Computed values

With PET-OMAD-S (machine-learned potential), we obtain for WZr2Mo2C5 (space group No. 160) an elastic constant C44 of 113.7 GPa, a Poisson's ratio (Hill average) of 0.315, a longitudinal speed of sound in a polycrystal of 6.864 km/s, a transverse speed of sound in a polycrystal of 3.568 km/s and an elastic Debye temperature of 533.2 K. Calculations on δ-AuSn ((0001) in-plane biaxial strain of +1%) with HSEsol yield a density of states within about 0.2 eV of the Fermi level of 0.294 states/eV per atom and a mean Fermi velocity of 13.07 10⁵ m/s. With HSE06, we obtain for LiGaCl4 (lithium tetrachlorogallate) (space group No. 82) a volume of 29 Å³/atom. With PBEsol+SOC, we obtain for AmP (space group Fm-3m) a net moment of 2.8 μB/atom. With PBEsol, we obtain for Ti3N4 (trititanium tetranitride) (space group No. 62) an energy of formation of -1.5 eV/atom. Calculations on PbSn2HgS4 (space group No. 10) with PET-OMAD-S (machine-learned potential) yield a bulk modulus of 61 GPa. Calculations on Rb2CdGeTe4 (space group No. 121) with evGW0@PBEsol yield a theoretical band gap of 1.9 eV. With MVS, we obtain for Co7CuN2 (space group No. 123) a net moment of 1.2 μB/atom. With PBEsol, we obtain for NpAlGa (space group No. 191) (P6/mmm ordering, 20% unlike pairs) an energy of formation of 0.0 eV/atom. Calculations on IrAuS4 (space group No. 10) ((001) in-plane biaxial strain of +2.25%) with ωB97X yield a theoretical smallest direct gap of 6.112 eV. Measurements on YPO4 (I41/amd) find an optical gap of 8.55 eV (powder, 7 K, exciton peak in VUV luminescence excitation spectrum). Calculations on YPO4 (yttrium(III) phosphate) (space group No. 180) with HSE06 yield a theoretical band gap of 6.3 eV. Experiment gives NaTiS2 (R-3m) at ambient pressure a volume of 17.87 Å³/atom (diffraction). Calculations on NaTiS2 (sodium titanium disulfide) (space group No. 164) (pressurized to 15 GPa) with r2SCAN yield a volume of 15 Å³/atom. Calculations on cation-ordered rock-salt trilithium niobate with HSE06 yield an onset of strong absorption (10 per μm) of 6.160 eV, a reflectance at 589 nm of 10.33 %, a refractive index at 589 nm of 1.947, an extinction coefficient at 589 nm of 0.000, a refractive index at 193 nm of 2.942 and an extinction coefficient at 193 nm of 0.383. With r2SCAN, we obtain for Ru2Al3 (space group No. 139) (+0.75% uniaxial deformation along [100]) an energy relative to the unstrained cell of 0.666 meV/atom and a uniaxial stress, positive in tension of 2.172 GPa. In experiments on UO3 (phase not stated), the formation enthalpy is -294 kcal/mol (298 K). With rVV10, we obtain for UO3 (uranic oxide) (space group No. 191) an energy of formation of -3.2 eV/atom. With AM05, we obtain for WCo2Pt (space group No. 123) (remark: doubtful: the average over energy may be far from the value at the Fermi level itself, and can even change the other way) a density of states within about 0.2 eV of the Fermi level of 0.828 states/eV per atom. Calculations on MgCd3SeTe3 (space group No. 38) with PET-MAD-S 1.6 (machine-learned potential) yield a bulk modulus of 39 GPa. With PBEsol, we obtain for Na3Ag3As2 (space group No. 166) a theoretical band gap of 0.2 eV. Calculations on Zn2Ge3O8 (space group No. 12) with PBEsol yield an energy of formation of -1.7 eV/atom. With PBEsol, we obtain for Ir2Bi5O12 (space group C2/m) (+1.5% shear strain between [001] and [010]) a density of states within about 0.4 eV of the Fermi level of 0.313 states/eV per atom, an energy relative to the unstrained cell of 0.430 meV/atom and a shear stress of 0.637 GPa. Calculations on IrF4 (iridium(IV) fluoride) (space group No. 43) ((100) in-plane biaxial strain of -0.5%) with r2SCAN yield a net moment of 0.2 μB/atom. With LDA, we obtain for CoI3 (space group No. 12) (-1.6% uniaxial deformation along [010]) a volume of 27 Å³/atom. With r2SCAN+D3(BJ)-ATM, we obtain for Sr2RuZnO6 (space group No. 87) a volume of 12 Å³/atom. With HSE06, we obtain for Zn2SnGeP4 (space group No. 5) (I-4-ordered) a theoretical band gap of 2.0 eV. With LDA, we obtain for MgTiN2 (space group No. 141) a volume of 9 Å³/atom. Calculations on SrCaN4 (space group No. 5) (pressurized to 4 GPa) with r2SCAN+rVV10 yield a density of states within about 0.2 eV of the Fermi level of 0.408 states/eV per atom. With HSE06, we obtain for VPd6In (space group No. 123) (pressurized to 5 GPa) a theoretical band gap of 0.0 eV. Calculations on K3NaNb4O12 (space group No. 229) with r2SCAN (remark: doubtful) yield a mean electron mass of 0.41 m_e. With optB88-vdW, we obtain for BaTiH4 (space group No. 166) an energy of formation of -0.3 eV/atom. With PBEsol, we obtain for TaMoAuAl5 (space group Pmm2) a density of states within about 0.2 eV of the Fermi level of 0.307 states/eV per atom. Calculations on V5Ge (space group No. 65) with RPA@r2SCAN yield an energy of formation of -0.2 eV/atom. With HSE06, we obtain for CsMg4SbAs2 (space group P4/mmm) a theoretical band gap of 1.6 eV.